Calculated properties

Formula & Symmetry & Case & Functional & Remark & Result & observed \\
\hline
SnHfSr2O6 & C2/m & - & DFT (PBE) & - & calculated direct band gap 4.321 eV & - \\
SnSi2CGe2 & Imm2 & - & PBEsol+D3 & doubtful: the k-mesh, or the interpolation on it, may be too coarse & density of electronic states g(E) within roughly 0.2 eV on either side of the Fermi level 0.237 states/eV per atom & - \\
Ni3TeO6 & R3 & - & DFT (r2SCAN) & - & volume per atom 10.3 Å3/atom & volume 10.34 Å³/atom (diffraction) \\
NbTa3C4 & C2/m & - & DFT (r2SCAN) & - & density of electronic states g(E) within roughly 0.2 eV on either side of the Fermi level 0.326 states/eV per atom & - \\
Ba2SbI & P3m1 & - & DFT (PBEsol) & without LO-TO splitting & highest optical phonon frequency at Γ 113 cm-1 & - \\
In2VCS & P-6m2 & - & DFT (PBE) & - & volume per atom 19.5 Å3/atom & - \\
InSc3N4 & Cmmm & (001)-plane biaxial strain: -1.2% & GLLB-SC & - & reciprocal of the direction-averaged inverse hole effective mass 0.620 m_e & - \\
Na2O & Pn-3m & - & DFT (PBEsol) & - & density ρ 1.641 g/cm^3; average nearest-neighbour interatomic distance 2.168 Å; lattice parameter a 5.006 Å; ⟨d⟩ from the Na site to its 2 NNs 2.168 Å & Na2O (fluorite, Fm-3m): density 2.39 g/cm³ (X-ray) \\
Nb2Ta8Ge5 & C2/m & - & WC & doubtful: it includes the strain energy of another functional's geometry & enthalpy of formation 0.04 eV per atom & - \\
defect chalcopyrite Ga2ZnS4 & - & under uniaxial strain of +0.5% in the [100] direction & PET-OMAD-S (machine-learned potential) & - & energy relative to the unstrained structure 0.079 meV/atom; σ (uniaxial, tension positive) 0.246 GPa & - \\
RhPtCuAl & F-43m & at 6 GPa & DFT (PBEsol) & - & lattice parameter a 5.986 Å; density ρ 12.03 g/cm^3; average nearest-neighbour interatomic distance 2.592 Å; shortest Pt–neighbor distance in the first coordination shell 2.592 Å; maximum first-shell bond length around platinum 2.592 Å; volumetric strain -2.712 % & - \\
pyrochlore Mn2Tl2O7 & - & - & PBE+U & - & magnetic moment per atom 0.54 μB/atom & saturation moment per atom 0.498 μB (pyrochlore) \\
β-GeTe & - & - & DFT (PBE) & - & bulk modulus B_0 48 GPa & GeTe (R3m): bulk modulus 49.9 GPa \\
WMoAsP & Pmm2 & +1.5% uniaxial strain along [010] & DFT (PBE) & - & maximum first-shell bond length around tungsten 2.587 Å; ⟨ε_⊥⟩ -0.592 % & - \\
ZrNbTaHfO8 & Cmm2 & under uniaxial strain of +2% in the [100] direction & DFT (r2SCAN) & - & volume per atom 12.5 Å3/atom & - \\
L12 Sn3La & Pm-3m & under uniaxial strain of +2.25% in the [001] direction & DFT-LDA & - & volume per atom 26.3 Å3/atom & unstrained Sn3La (Pm-3m): volume 27.17 Å³/atom (diffraction) \\